{"formula": "TaMo6", "sg": "R-3m", "case": "+2% biaxial strain in the (0001) plane, other dimensions held", "xc": "DFT-PBEsol", "density of states within about 0.2 eV of the Fermi level [states/eV per atom]": 0.528, "energy relative to the unstrained cell [meV/atom]": 22.64, "mean in-plane stress, positive in tension [GPa]": 11.04}
{"formula": "intermetallic Nb6VPt", "sg": "Pm-3", "xc": "LAK", "density of states within about 0.2 eV of the Fermi level [states/eV per atom]": 1.178}
{"formula": "La6LuScO2", "sg": "Fm-3m", "case": "+1% biaxial strain in the (001) plane", "xc": "rMS-RPBEl", "density of states within about 0.2 eV of the Fermi level [states/eV per atom]": 0.860, "energy relative to the unstrained cell [meV/atom]": 1.114, "mean in-plane stress, positive in tension [GPa]": 0.810}
{"formula": "AgAl5", "sg": "P-62m", "xc": "WC", "density of states within about 0.2 eV of the Fermi level [states/eV per atom]": 0.408}
{"formula": "scandium zinc nitride Sc3ZnN", "sg": "P63/m", "xc": "PBEsol+U", "density of states within about 0.2 eV of the Fermi level [states/eV per atom]": 0.601}
{"formula": "intermetallic RhCuAl", "sg": "P-3m1", "xc": "r2SCAN-L", "density of states within about 0.2 eV of the Fermi level [states/eV per atom]": 0.497}
{"formula": "intermetallic LaAuCu4", "sg": "F-43m", "xc": "vdW-DF3-opt1", "density of states within about 0.2 eV of the Fermi level [states/eV per atom]": 0.489}
{"formula": "intermetallic V4WRu", "sg": "Cmmm", "case": "biaxial ε∥ = -1%, (001) plane", "xc": "MS-PBEl", "density of states within about 0.2 eV of the Fermi level [states/eV per atom]": 0.489}
{"formula": "PtNiSi", "sg": "P3m1", "case": "+3.6% uniaxial strain along [1-100]", "xc": "r2SCAN+SOC", "density of states within about 0.2 eV of the Fermi level [states/eV per atom]": 0.393, "energy relative to the unstrained cell [meV/atom]": 9.656, "uniaxial stress, positive in tension [GPa]": 6.194}
{"formula": "rhombohedral lanthanum orthoferrite", "sg": "R-3c", "xc": "mBEEF", "density of states within about 0.2 eV of the Fermi level [states/eV per atom]": 0.151, "spin polarisation near the Fermi level [%]": -18.45, "largest spin moment on one atom [μB]": 4.154, "measured": "LaFeO3 (orthorhombic perovskite, Pnma): ordered moment 4.6 μB (for Fe)"}
{"formula": "platinum gallium germanide PtGaGe", "sg": "F-43m", "case": "keeping the CoGaGe lattice", "xc": "DFT (LDA)", "density of states within about 0.2 eV of the Fermi level [states/eV per atom]": 0.281, "mean Fermi velocity [10⁵ m/s]": 10.06}
{"formula": "Fe2NiGa", "sg": "F-43m", "case": "on the lattice of Fe2NiSi", "xc": "r2SCAN+rVV10", "density of states within about 0.2 eV of the Fermi level [states/eV per atom]": 0.372, "mean Fermi velocity [10⁵ m/s]": 5.181, "spin polarisation near the Fermi level [%]": -0.91, "largest spin moment on one atom [μB]": 2.825}
{"formula": "hafnium cobalt nickel silicide HfCoNiSi3", "sg": "R3m", "case": "at 4 gigapascals", "xc": "DFT-r2SCAN", "density of states within about 0.2 eV of the Fermi level [states/eV per atom]": 0.312}
{"formula": "zirconium titanium telluride ZrTiTe4", "sg": "C2/m", "xc": "vdW-DF3-opt1", "density of states within about 0.2 eV of the Fermi level [states/eV per atom]": 0.394}
{"formula": "zirconium oxide Zr2O", "sg": "Pnnm", "xc": "DFT-r2SCAN", "density of states within about 0.2 eV of the Fermi level [states/eV per atom]": 0.403, "Drude plasma energy (mean over directions) [eV]": 3.168, "resistivity times mean free path, ρλ (mean over directions) [10⁻¹⁶ Ω m²]": 20.64}
{"formula": "Al3InN2As2", "sg": "P3m1", "case": "[1-100]–[11-20] shear strain: +3.6%", "xc": "revTPSS", "density of states within about 0.2 eV of the Fermi level [states/eV per atom]": 0.069}